Computed values

HSE06 predicts that RbTlO$_{2}$ [R$\bar{3}$m, no. 166] has a computed bandgap energy of 2.1 eV.

r2SCAN+rVV10 gives Nb$_{2}$OS$_{5}$ [P$\bar{1}$, no. 2] a computed bandgap energy of 1.1 eV.

r²SCAN gives BeSnF$_{4}$ [Pmn2$_{1}$, no. 31] a computed bandgap energy of 5.0 eV.

HSE06 gives RbClO$_{3}$ [R3m, no. 160] a computed bandgap energy of 6.9 eV.

r²SCAN gives CuFe2InSe4 [I-42m] a computed bandgap energy of 0.2 eV.

DD-r2SCANH with spin-orbit coupling gives NaTaKr2F6 [Fm-3m] a computed bandgap energy of 9.9 eV.

r²SCAN predicts that Li7Pt4SnSb3 [R3m] has a computed bandgap energy of 0.0 eV.

HSE06 predicts that rock-salt AgCl [Fm-3m] has a computed bandgap energy of 2.4 eV. Measurements on AgCl (Fm-3m) find a band gap of 3.2 eV (indirect).

DD-r2SCANH with spin-orbit coupling gives K$_{3}$TlF$_{4}$ [I4/mmm, no. 139] a computed bandgap energy of 6.8 eV.

r2SCAN+rVV10 predicts that RbBi$_{3}$O$_{4}$Cl$_{2}$ [P4/mmm, no. 123] has a computed bandgap energy of 1.8 eV.

HSE06 predicts that NOF [Pnma, no. 62] has a computed bandgap energy of 5.0 eV.

r2SCAN+rVV10 gives Ar$_{2}$Hg [P$\bar{3}$m1, no. 164] a computed bandgap energy of 1.8 eV.

r2SCAN+rVV10 gives K$_{2}$Na$_{2}$BeP$_{2}$ [R$\bar{3}$m, no. 166] a computed bandgap energy of 1.3 eV.

HSE06 with spin-orbit coupling gives MgZrS$_{2}$ [P6$_{3}$/mmc, no. 194] a computed bandgap energy of 0.8 eV.

HSE06 gives SrCu$_{2}$GeSe$_{4}$ [Ama2, no. 40] a computed bandgap energy of 1.2 eV.

GW (G0W0@r2SCAN) predicts that NbH3As2O9 [Cc] (start: r²SCAN) has a computed bandgap energy of 6.1 eV.

HSE06 gives calcite-type ScBO$_{3}$ a computed bandgap energy of 6.3 eV.

HSE06 predicts that ordered Cd$_{0.5}$Zn$_{0.5}$Cl$_{2}$ [I$\bar{4}$, no. 82] has a computed bandgap energy of 5.0 eV.

an optimally tuned hybrid with spin-orbit coupling gives SrZnSnSe$_{4}$ [Ama2, no. 40] a computed bandgap energy of 3.0 eV. Experimentally, SrZnSnSe4 (orthorhombic) has a band gap of 2.14 eV.

r²SCAN gives Fe$_{2}$PdGe [P4/mmm, no. 123] a computed bandgap energy of 0.0 eV.

HSE06 with spin-orbit coupling gives Sn2SeS [Pmc21] a computed bandgap energy of 0.8 eV.

HSE06 gives PbSb2Te4 [P-3m1] a computed bandgap energy of 0.9 eV.

HSE06 gives BiTeBr [Pnma] a computed bandgap energy of 1.5 eV. In experiments on BiTeBr (P3m1), the band gap is 0.54 eV.

r2SCAN+rVV10 gives Na2(NO3)Cl [Pnma] a computed bandgap energy of 3.8 eV.

DD-r2SCANH with spin-orbit coupling gives diopside-type CaMgGe$_{2}$O$_{6}$ a computed bandgap energy of 6.9 eV.

r²SCAN predicts that Nb2Zn5Ga [I4/mmm] has a computed bandgap energy of 0.0 eV.

r²SCAN gives ordered Zr$_{0.5}$Ti$_{0.5}$O$_{2}$ [Pnc2, no. 30] a computed bandgap energy of 3.6 eV. As measured, Zr0.5Ti0.5O2 (alloy, Pbcn) has a band gap of 3.65 eV (diffuse reflectance at room temperature).

r²SCAN predicts that Li$_{3}$ScC$_{4}$ [Immm, no. 71] has a computed bandgap energy of 0.0 eV.

HSE06 gives ordered HgI$_{0.5}$Br$_{1.5}$ [C2, no. 5] a computed bandgap energy of 2.4 eV.

HSE06 predicts that BiKRb2F6 [C2/m, No. 12] has a computed bandgap energy of 6.3 eV.

HSE06 gives KIrSe$_{2}$ [R$\bar{3}$m, no. 166] a computed bandgap energy of 1.9 eV.

r²SCAN gives K$_{3}$V$_{5}$O$_{14}$ [P31m, no. 157] a computed bandgap energy of 2.4 eV.